* trigonal Co2Cs2O5 (P321, no. 150): r2SCAN+U largest local moment 2.79 Bohr magnetons, net magnetization 0.00 T, min(E_non-FM) − E_FM -502 meV per magnetic atom
* rhombohedral CeKS2 (R-3m, no. 166): r2SCAN largest local moment 1.00 Bohr magnetons, net magnetization 0.10 T, min(E_non-FM) − E_FM 0.0 meV per magnetic atom; vs expt.: ordered moment 0.32 μB (delafossite, rhombohedral, for Ce, 0.072 K, neutron powder diffraction)
* trigonal Fe2BaSi2O8 (P321, no. 150): r2SCAN+U largest local moment 3.77 Bohr magnetons, net magnetization 0.00 T, min(E_non-FM) − E_FM -10 meV per magnetic atom
* huntite-type YCr3B4O12: PBE largest local moment 2.39 Bohr magnetons, net magnetization 0.18 T, min(E_non-FM) − E_FM -1 meV per magnetic atom
* cubic MnRa2PoO6 (Fm-3m, no. 225): r2SCAN+U largest local moment 2.92 Bohr magnetons, net magnetization 0.00 T, min(E_non-FM) − E_FM -32 meV per magnetic atom
* calcium ferrite-type V2NaO4: r2SCANh largest local moment 1.20 Bohr magnetons, net magnetization 0.50 T, min(E_non-FM) − E_FM 13 meV per magnetic atom
* orthorhombic HfFeRbF7 (Amm2, no. 38): r2SCAN largest local moment 3.47 Bohr magnetons, net magnetization 0.00 T
* K2NiCoF6 (P4/mmm): PBE largest local moment 2.48 Bohr magnetons, net magnetization 0.00 T, min(E_non-FM) − E_FM -139 meV per magnetic atom
* orthorhombic WUB4 (Cmmm, no. 65): PBE largest local moment 0.77 Bohr magnetons, net magnetization 0.18 T, absolute value of the spin polarization at E_F 17 %, min(E_non-FM) − E_FM 8 meV per magnetic atom
* rhombohedral CrF3 (R-3c, no. 167): r2SCAN+rVV10 largest local moment 2.37 Bohr magnetons, net magnetization 0.00 T, min(E_non-FM) − E_FM -9 meV per magnetic atom; vs expt.: ordered moment 3 μB (for Cr, 4.2 K)
* MnClF (P21/c): r2SCAN+U largest local moment 4.22 Bohr magnetons, net magnetization 0.00 T, min(E_non-FM) − E_FM -17 meV per magnetic atom
* monoclinic Cu7Ag2O8 (C2/m, no. 12): r2SCAN (remark: the magnetic order is undecided) largest local moment 0.58 Bohr magnetons, net magnetization 0.00 T, absolute value of the spin polarization at E_F 0.0 %